DFT results

Within r2SCAN+rVV10, TiMnIrSn in F-43m is found to have a volume of 14.7 Å³/atom.
Within DFT-PBEsol, ZnMg4O5 in I4/m, #87 is found to have a formation energy of -2.54 eV/atom.
VTa2N3 in P6_3/mmc, #194 was studied in DFT-PBEsol, where its elastic constant C33 equals 815.5 GPa, its elastic constant C44 equals 284.4 GPa, its Poisson's ratio (Hill average) equals 0.240, its longitudinal speed of sound in a polycrystal equals 7.070 km/s, its transverse speed of sound in a polycrystal equals 4.135 km/s and its elastic Debye temperature equals 635.2 K.
nickel germanide in Pmmn, #59 was studied in DFT-PBEsol, where its volume equals 12.8 Å³/atom. Experiment gives NiGe (Pnma) a volume of 13.40 Å³/atom (diffraction).
In2Ti2O7 in C2/m was studied in DFT-PBEsol, where its static dielectric constant equals 14.0.
Within DFT-HSE06, ZnAl2Se4 in I-42m (+2% biaxial strain in the (110) plane) is found to have a volume of 25.0 Å³/atom. When unstrained ZnAl2Se4 (I-4) is measured, the volume is 23.58 Å³/atom (diffraction).
Within DFT (LDA), Re4S4Te3Se in R3m, #160 ((0001) biaxial strain, ε = +1%) is found to have a calculated band gap of 0.00 eV.
W3B2 in P4/mbm, #127 was studied in DFT-r2SCAN, where its calculated band gap equals 0.00 eV.
In4Sb3As in Pm-3m was studied in PET-OMAD-S (machine-learned potential) (remark: doubtful: the cell and its end members may not have kept one structure), where its energy of mixing from InAs and InSb in the Fm-3m structure equals 25.77 meV/atom.
rhombohedral perovskite AlBiO3 was studied in vdW-DF2, where its volume equals 12.2 Å³/atom.
Within DFT-r2SCAN, Al3NPAs in P3m1, #156 is found to have a lowest optical phonon at the zone centre (negative if imaginary) of 86.34 cm⁻¹.
Within DFT-r2SCAN, RuCoMo2W in Fmm2, #42 (remark: doubtful: the cell and its end members may not have kept one structure) is found to have an energy of mixing from WMo2Co2 and WMo2Ru2 in the I4mm structure of 29.42 meV/atom.